First-principles data

[DFT (LDA)] Zn2SnGeO6 in R3: directionally averaged hole effective mass (harmonic mean) = 2.846 m_0
[rVV10] SnF2Br2 in Cmmm, -2.4% biaxial strain in the (010) plane (remark: doubtful): directionally averaged hole effective mass (harmonic mean) = 2.929 m_0
[DFT (PBE)] NaAgClBr in R3m: directionally averaged hole effective mass (harmonic mean) = 1.253 m_0, arithmetic mean of the Voigt and Reuss shear moduli = 4.10 GPa, modulus of elasticity (Hill average) = 11.73 GPa, elastic modulus C11 = 37.94 GPa, elastic modulus C12 = 26.18 GPa
[DFT (PBE)] cesium dihydrogen phosphate in P21/m (remark: doubtful): directionally averaged hole effective mass (harmonic mean) = 5.632 m_0
[WC] YInAl2N4 in R3m: directionally averaged hole effective mass (harmonic mean) = 0.650 m_0
[DFT (PBEsol)] CaCd2P2 in P-3m1, ε_biax = +2% in the (0001) plane, all other strains zero: directionally averaged hole effective mass (harmonic mean) = 0.375 m_0, total energy per atom referenced to zero strain = 8.059 meV per atom, average in-plane stress (σxx + σyy)/2 (tensile > 0) = 3.100 GPa
[DFT (PBEsol)] Li4Ti2PbSiO10 in P-4m2, at the lattice parameters of Li4Ti2SiGeO10: directionally averaged hole effective mass (harmonic mean) = 1.498 m_0
[DFT (PBE)] Na2Ca6BiSbO12 in R-3: directionally averaged hole effective mass (harmonic mean) = 2.513 m_0
[PBE+D3(BJ)] SnGeSiN4 in Pm, -0.5% uniaxial strain along [100] (remark: doubtful): directionally averaged hole effective mass (harmonic mean) = 3.590 m_0
[DFT (PBEsol)] InGa4YN6 in P3m1: directionally averaged hole effective mass (harmonic mean) = 0.596 m_0
[DFT (PBEsol)] ScAl2BN4 in P3m1: directionally averaged hole effective mass (harmonic mean) = 0.997 m_0
[revTPSS] LiLu4AlSe8 in F-43m, +2.4% (110) biaxial strain: directionally averaged hole effective mass (harmonic mean) = 0.412 m_0
[DFT (LDA)] CsRbSc2Se4 in C2/m, -1.5% [001] uniaxial strain: directionally averaged hole effective mass (harmonic mean) = 0.369 m_0
[BLYP+U] MnBiS2Cl in C2/m, +1% biaxial strain in the (001) plane: directionally averaged hole effective mass (harmonic mean) = 0.714 m_0, highest spin moment of any atom = 4.596 μ_B
[DFT (PBEsol)] TaNbV2O10 in P4, +3.38% shear strain between [100] and [001] (remark: doubtful): directionally averaged hole effective mass (harmonic mean) = 1.662 m_0
[r²SCAN+D3(BJ)-ATM] Sr3BAsO3 in P63/mmc, at the lattice parameters of Ba3BAsO3: directionally averaged hole effective mass (harmonic mean) = 0.904 m_0
[DFT (r2SCAN)] Ta3SbN4O4 in Cm (remark: doubtful): directionally averaged hole effective mass (harmonic mean) = 1.166 m_0
[DFT (PBE)] ordered InP0.8As0.2 in I-4m2, -1.5% (001) biaxial strain (remark: doubtful: the gap is so narrow that the bands may be inverted): directionally averaged hole effective mass (harmonic mean) = 0.057 m_0
[DFT (LDA)] SrSc2SnO6 in R32 (remark: doubtful): directionally averaged hole effective mass (harmonic mean) = 0.762 m_0
[DFT (LDA)] YScGaN3 in P3m1: directionally averaged hole effective mass (harmonic mean) = 0.624 m_0
[DFT (PBEsol)] cadmium thiogallate in Cccm (remark: doubtful): directionally averaged hole effective mass (harmonic mean) = 0.966 m_0; vs measured: CdGa2S4 (I-4): hole mass = 0.59 m_e (single crystal, 10 K, analysis of measured exciton spectra)
[DFT (PBEsol)] Cd3MgSn2O8 in Pm (remark: doubtful): directionally averaged hole effective mass (harmonic mean) = 2.842 m_0
[WC] LiNbS3 in R-3, -0.75% [1-100] uniaxial strain: directionally averaged hole effective mass (harmonic mean) = 0.763 m_0
[DFT (PBE)] Ga2AlPAs2 in Cm, +2% (001) biaxial strain: directionally averaged hole effective mass (harmonic mean) = 0.165 m_0
[DFT (r2SCAN)] ScPb2NbO6 in P4/mmm (remark: doubtful): directionally averaged hole effective mass (harmonic mean) = 0.499 m_0
[DFT (r2SCAN)] MoSeTe in P63mc: directionally averaged hole effective mass (harmonic mean) = 1.016 m_0
[DFT (PBEsol)] CsKZnSe2 in P-4m2: directionally averaged hole effective mass (harmonic mean) = 1.042 m_0, arithmetic mean of the Voigt and Reuss shear moduli = 6.26 GPa, modulus of elasticity (Hill average) = 17.47 GPa, elastic modulus C11 = 30.71 GPa, elastic modulus C12 = 28.96 GPa
[GLLB-SC] W2MoS6, 2D sheet: directionally averaged hole effective mass (harmonic mean) = 0.451 m_0
[DFT (PBEsol)] lithium scandium tetrafluoride in R-3m (remark: doubtful): directionally averaged hole effective mass (harmonic mean) = 2.425 m_0
[DFT (PBEsol)] MgFBr in P63/mmc, -1.2% [1-100] uniaxial strain: directionally averaged hole effective mass (harmonic mean) = 1.557 m_0, total energy per atom referenced to zero strain = 0.028 meV per atom, uniaxial stress σ (positive in tension) = -0.024 GPa
[DFT (PBEsol)] MgHgZn2Te4 in P-4m2, -0.75% [100] uniaxial strain: directionally averaged hole effective mass (harmonic mean) = 0.157 m_0
[PBE+U] ScBi2FeO6 in R3, +2% (0001) biaxial strain (remark: doubtful): directionally averaged hole effective mass (harmonic mean) = 1.645 m_0